Computed values

We ran GLLB-SC on GaInP2 (space group P3m1) (under biaxial strain of +0.75% in the (0001) plane) and found that its CBM effective mass is 0.12 m0. Experimentally, GaInP2 (alloy, F-43m) has an electron mass of 0.092 m_e (film, optically detected cyclotron resonance).